Simulation summary

BePO<sub>2</sub>N [#9]; r2SCAN+rVV10; magnetic moment: 0.00 μB/atom
melilite-type Y<sub>2</sub>Be<sub>2</sub>SiO<sub>7</sub>; G₀W₀@r2SCAN (with r2SCAN's spin-orbit coupling added); theoretical least direct gap by G0W0 with spin-orbit coupling: 8.03 eV; theoretical excess of the least direct gap over the band gap by G0W0 with spin-orbit coupling: 0.02 eV
YZn<sub>5</sub> [#191]; r2SCAN meta-GGA; formation energy: -0.35 eV/atom
sodium nitrate (NaNO<sub>3</sub>) [#40]; HSE06 hybrid DFT; theoretical band gap: 5.09 eV
BaPdHfS3 [Cmcm]; HSE06 hybrid DFT; theoretical band gap: 0.88 eV
Na2SnI4 [C2/m]; r2SCAN meta-GGA; volume: 38.8 Å³/atom
GaAsCl8 [P-4]; HSE06 hybrid DFT; theoretical least direct gap: 2.73 eV
BaAlGe [#187]; r2SCAN meta-GGA; theoretical band gap: 0.00 eV [experiment: band gap 0 eV (a metal, no gap)]
Tc<sub>13</sub>ZnSi<sub>21</sub>P [#2]; r2SCAN meta-GGA; volume: 13.5 Å³/atom
potassium chromite (KCrO<sub>2</sub>) [#166]; r2SCAN+U+rVV10; holes' least distance to the next band, among the states near their edge: 0.01 eV; hole mass in the lightest direction: 3.61 mₑ; hole mass in the heaviest direction: 19.34 mₑ; holes' distance to the next band at their edge: 0.15 eV
Al<sub>2</sub>SnI<sub>2</sub> [#119]; r2SCAN+rVV10; volume: 35.0 Å³/atom
Ti3N2H [C2/m]; r2SCAN meta-GGA; volume: 9.4 Å³/atom
KNaCa2(CO3)2F2 [P-3m1]; HSE06 hybrid DFT (remark: without LO-TO splitting); highest zone-center phonon: 1535 cm-1
CsCaLaTe<sub>3</sub> [#63], element: Cs; PBEsol, harmonic; root-mean-square displacement of Cs along one axis at 298 K by PBEsol: 0.249 Å
CsBaSn<sub>4</sub> [#216]; r2SCAN, for the best-conducting or the mean polarisation; energy of the lowest plasmon for the best-conducting or the mean polarisation: 10.69 eV
famatinite (Cu<sub>3</sub>SbS<sub>4</sub>); HSE06 hybrid DFT; theoretical least direct gap: 0.83 eV; density: 4.64 g/cm³; energy above competing phases: -39 meV/atom [experiment: band gap 0.74 eV (famatinite, 298 K), density 4.57 g/cm³ (famatinite)]
barium metasilicate (BaSiO<sub>3</sub>) [#36]; r2SCAN meta-GGA; volume: 16.1 Å³/atom
ErScO<sub>3</sub> [#148]; r2SCAN, of the electrons alone, at long wavelengths; refractive index: 2.027; birefringence: 0.065
Li2AgPb [F-43m]; DFT (PBEsol); logarithmic mean energy of the phonons that couple: 8.8 meV; London penetration depth without defects: 37 nm; coherence length without defects: 3365 nm; product of λ and the phonons' mean square energy: 138 meV²
BaGa<sub>2</sub>Se<sub>4</sub> [#66]; a fit to the RPA's screening (on r2SCAN's bands); inverse range of the screening: 1.19 Å⁻¹
CaCr2Se4 [P2/m]; HSE06 hybrid DFT; theoretical band gap: 1.01 eV
Ta2O3F4 [P4/mbm]; r2SCAN meta-GGA; magnetic moment: 0.00 μB/atom
PbGaI<sub>5</sub> [#82]; HSE06 hybrid DFT; theoretical least direct gap: 2.43 eV
Pd<sub>2</sub>AsTe<sub>3</sub>Se<sub>3</sub> [#146], wavelength: 633, thickness: 10; r2SCAN, from the optical spectrum; plasma energy of the free electrons: 4.73 eV